[PET-OMAD-S+D3(BJ) (machine-learned potential)] strontium orthogermanate (#11), at p = 6 GPa: volume = 13.7 Å³ per atom
[PBEsol] BC8 silicon, at p = 4.5 GPa: volume = 17.2 Å³ per atom [observed: Si (Ia-3) at ambient pressure: volume 18.26 Å³/atom (diffraction)]
[r2SCAN] O3TiZr5 (#157): volume = 15.5 Å³ per atom
[r2SCAN] AsFeOSi (#99) (remark: not the ground state; doubtful: the run may have ended in a false, metastable or unconverged electronic or spin state; without LO-TO splitting): highest zone-center phonon frequency = 571 cm⁻¹
[r2SCAN] HgLi2S2Se2Si (#5): hole mass (harmonic mean over directions) = 1.304 m_e
[rVV10] F6NiSn2 (#147) (remark: without LO-TO splitting): highest zone-center phonon frequency = 388 cm⁻¹
[r2SCAN] Al2AsSb (R3m) (remark: doubtful): mean electron effective mass = 0.14 electron masses
[PBEsol] BaCa2O5Sr2 (#12) (remark: without LO-TO splitting): highest zone-center phonon frequency = 440 cm⁻¹
[rVV10] titanium dibromide (#160) (remark: without LO-TO splitting): highest zone-center phonon frequency = 306 cm⁻¹
[PBEsol] AuCsKSb (#11), at p = 2 GPa: lowest optical phonon at the zone centre (negative if imaginary) = 39.33 cm⁻¹
[PET-OMat-S (machine-learned potential)] HK3S (#221): longitudinal speed of sound in a polycrystal = 4.137 km/s, transverse speed of sound in a polycrystal = 2.544 km/s, elastic Debye temperature = 280.2 K
[r2SCAN] PdSnTi (#194): resistivity times mean free path, ρλ (along c) = 4.734 10⁻¹⁶ Ω m²